{"formula": "MoZrN2", "sg": "#166", "case": "-0.75% biaxial strain in the (0001) plane", "xc": "PBEsol", "volume [Å^3/atom]": 11}
{"formula": "HfSn3O8", "sg": "Pmmm", "case": "+1.5% biaxial strain in the (010) plane", "xc": "PBEsol", "static k value": 16}
{"formula": "SnZnS2", "sg": "#129", "case": "at 2 GPa", "xc": "r²SCAN+rVV10", "lattice parameter a [angstrom]": 4.783, "crystallographic density Dx [g/cm3]": 4.579, "mean distance to the closest neighbouring atom [angstrom]": 2.530, "⟨d⟩ from the Zn site to its 4 NNs [angstrom]": 2.391}
{"formula": "Al2AsPO8", "sg": "#82", "xc": "r²SCAN+rVV10", "calculated bandgap [eV]": 5.3}
{"formula": "γ′-Fe4C", "xc": "LAK", "remark": "doubtful: it includes the strain energy of another functional's geometry", "formation energy per atom [eV per atom]": 0.3}
{"formula": "beta-HGaO2", "case": "at 10 GPa", "xc": "PBE", "calculated Eg^dir [eV]": 3.667, "expt.": "HGaO2 (Pnma): band gap 5.27 eV (film)"}
{"formula": "ReSSe", "sg": "#160", "xc": "optB88-vdW", "density of electronic states g(E) within roughly 0.2 eV on either side of the Fermi level [states/eV per atom]": 0.718, "average vF [10⁵ m/s]": 3.385}
{"formula": "TiZrO4", "sg": "#7", "xc": "GW (G₀W₀@PBE)", "calculated bandgap [eV]": 4.7, "expt.": "TiZrO4 (alloy, Pbcn): band gap 3.65 eV (diffuse reflectance at room temperature)"}
{"formula": "MnFeB", "sg": "#46", "xc": "PET-OMat-S (machine-learned potential)", "volume [Å^3/atom]": 9}
{"formula": "BAlNSb", "sg": "#25", "case": "at 12 GPa", "xc": "LDA", "volume [Å^3/atom]": 13}
{"formula": "PrB6", "sg": "#221", "xc": "r2SCAN", "remark": "not the ground state", "net spin moment [Bohr magnetons per atom]": 0.3}
{"formula": "MgCdTe2", "sg": "#156", "xc": "HSE06@PBE", "calculated Eg^dir [eV]": 1.946}